Computed values

Within r²SCAN+rVV10, Na5PS4Cl2 (Amm2) is found to have a total (electronic + ionic) dielectric constant of 6.4.

Within PBEsol, TlTaSe₂ (P6₃/mmc, hexagonal) is found to have a magnetic moment of 0.00 μB per atom.

Experimentally, YOF (R-3m) has a formation enthalpy of -1235 kJ/mol, or -4.266 eV/atom (powder, 298 K, oxide melt drop solution calorimetry). Within r²SCAN, trigonal YOF is found to have a ΔHf of -4.21 eV per atom.

In experiments on BiOBr (P4/nmm), the band gap is 2.7 eV (matlockite, approximate value). matlockite-type BiOBr was studied in HSE06, where its calculated VBM–CBM gap equals 3.04 eV.

YSeS (P4/nmm, tetragonal) was studied in r²SCAN+rVV10, where its crystallographic density Dx equals 5.24 g/cm³, its energy relative to the most stable decomposition products equals 40 meV/atom, its cohesive energy (E_coh) equals 5.30 eV per atom and its D(EF) equals 0.14 per eV per atom.

TiMo₂ (I4/mmm, tetragonal) was studied in r²SCAN+D4, from the optical spectrum, where its free-carrier plasma frequency ωp equals 6.23 eV.

PbFCl-type BaBrF was studied in r²SCAN (remark: without LO-TO splitting), where its maximum zone-center phonon frequency (no LO-TO splitting) equals 265 cm^-1.

Within HSE06, α-GaN is found to have a magnetic moment of 0.00 μB per atom.

Within PBE, TiTa₆W (R3m, rhombohedral) is found to have a crystallographic density Dx of 15.37 g/cm³, an energy relative to the most stable decomposition products of 22 meV/atom, a cohesive energy (E_coh) of 7.81 eV per atom and a D(EF) of 1.28 per eV per atom.

CuZn₄Al (P3m1, trigonal) was studied in r²SCAN, where its calculated VBM–CBM gap equals 0.00 eV.

Within r²SCAN, MoO₂Cl₂·H₂O (Pmn2₁, orthorhombic) is found to have a crystallographic density Dx of 2.86 g/cm³, an energy relative to the most stable decomposition products of -2 meV/atom and a cohesive energy (E_coh) of 4.09 eV per atom.

RbKPt (F4̄3m, cubic) was studied in r²SCAN, where its crystallographic density Dx equals 4.64 g/cm³, its energy relative to the most stable decomposition products equals 150 meV/atom and its cohesive energy (E_coh) equals 2.45 eV per atom.

Within the Wannier-Mott model (on r²SCAN's masses and permittivity), CsSbSe₂ (R3̄m, rhombohedral) is found to have an exciton radius in the hydrogenic Wannier-Mott model of 18.8 Å and an Eb (Wannier-Mott) of 0.043 eV.

Within PBEsol, Sc₂TcAg₂ (I4/mmm, tetragonal) is found to have an electrical resistivity due to phonon scattering at 300 K along the least resistive direction of 11.64 μΩ-cm, a ratio of the largest to the smallest principal resistivity of 3.97, a resistivity due to phonon scattering at 77 K, calculated with Ziman's formula of 3.75 μΩ-cm, a phonon-limited temperature coefficient of resistivity α (300 K) of 0.36 % per K, an electron momentum relaxation time at 300 K (Drude model) of 11.3 fs and a Drude plasma frequency ωp from PBEsol of 4.32 eV.

Within r²SCAN, PdAu2Zn (P4/mmm) is found to have an atomic volume of 15.8 Å^3/atom.

CsLaF4 (P4/mmm) was studied in r²SCAN (remark: without LO-TO splitting), where its maximum zone-center phonon frequency (no LO-TO splitting) equals 370 cm^-1.